DFT results

r2SCAN+U predicts that NaV(SO4)F2 (space group P2_1/c, No. 14) has an atomic volume of 12 Å³ per atom. r2SCAN+rVV10 gives Al5Sb4P (space group Cmc21) an E_form of -0.3 eV atom⁻¹. PBEsol predicts that CaNiN (space group P42/mmc) has a theoretical Eg of 0.0 eV. r2SCAN gives ZnInHfN3 (space group P3m1) a mass per unit volume of 8.43 g/cm^3, an energy relative to the most stable decomposition products of 54 meV atom⁻¹, an E_coh of 4.86 eV atom⁻¹ and a DOS(EF) of 0.01 per eV per atom. r2SCAN+DMFT at 600 K with a fixed double counting gives Y3VPd12 (space group Im-3m) (double counting: fixed, bands: r2scan, kelvin: 600) a magnetic-ion share of the DMFT DOS at the gap edge where that share is smaller (0 if gapless or if a wide band sets the gap) of 0.00 %. r2SCAN+rVV10 gives BiIn3Te6 (space group R3m, No. 160) a magnetic moment of 0.0 μ_B/atom. PBE0 gives FeGa3O6 (space group P-6m2, No. 187) a theoretical lowest direct bandgap of 3.98 eV and an energy relative to the most stable decomposition products of 102 meV atom⁻¹. In the lab, Ga1.5Fe0.5O3 (alloy, C2/m) shows a smallest direct gap of 3.68 eV (film, doped, optical transmission). r2SCAN+U gives HfTi3O5 (space group P3, No. 143) an atomic volume of 12 Å³ per atom. PBEsol gives Ti4Mn4N (space group R-3m, No. 166) a mass per unit volume of 6.44 g/cm^3, an energy relative to the most stable decomposition products of 40 meV atom⁻¹ and a DOS(EF) of 0.90 per eV per atom. r2SCANh predicts that Mg3W2H18 (space group R-3c) has a theoretical Eg of 5.4 eV. r2SCAN predicts that MgBO2F (space group Pca21) has a mass per unit volume of 2.87 g/cm^3, an energy relative to the most stable decomposition products of 111 meV atom⁻¹ and an E_coh of 5.85 eV atom⁻¹. r2SCAN predicts that Fe20Be20AlSi19 (space group P4) has a mass per unit volume of 5.37 g/cm^3, an energy relative to the most stable decomposition products of 31 meV atom⁻¹, an E_coh of 4.60 eV atom⁻¹ and a DOS(EF) of 0.17 per eV per atom. HSE06 gives half-Heusler ZrPtPb a theoretical lowest direct bandgap of 2.04 eV and a theoretical band gap including spin-orbit coupling of 0.97 eV. r2SCAN predicts that the (101) face of AgNiPd3Se4 (space group P2_1, No. 4) (no spin) has a surface energy γ of 0.6 J m⁻². r2SCAN+U gives Ca3CuOsO6 (space group R-3c) an atomic volume of 12 Å³ per atom. r2SCAN gives VCuSi2 (space group C2) a mass per unit volume of 5.77 g/cm^3, an energy relative to the most stable decomposition products of 38 meV atom⁻¹, an E_coh of 4.79 eV atom⁻¹ and a DOS(EF) of 0.47 per eV per atom. r2SCAN predicts that RbBaFe3O6 (space group C222_1, No. 20) has an E_form of -1.9 eV atom⁻¹. PBEsol gives LuFeCuGe2 (space group I-4m2) an E_form of -0.4 eV atom⁻¹. r2SCAN+rVV10 gives SnMo2Se5 (space group P-1, No. 2) a mass per unit volume of 6.50 g/cm^3, an energy relative to the most stable decomposition products of 17 meV atom⁻¹ and an E_coh of 4.29 eV atom⁻¹. PBEsol predicts that K4InTi4SbTe8 (space group P3m1, No. 156) has a bulk modulus B of 35 GPa. r2SCAN predicts that Cs4NaPbNS3 (space group P1) has a mass per unit volume of 3.89 g/cm^3, an energy relative to the most stable decomposition products of 60 meV atom⁻¹ and an E_coh of 3.01 eV atom⁻¹. r2SCAN+rVV10 predicts that Bi2MnSnS6 (space group R3, No. 146) has an E_form of -0.5 eV atom⁻¹. r2SCAN gives RhHfO2(BO3) (space group Pna2_1, No. 33) an E_form of -2.5 eV atom⁻¹. r2SCAN predicts that Hf2FeAl3 (space group Pmna, No. 53) has an E_form of -0.5 eV atom⁻¹.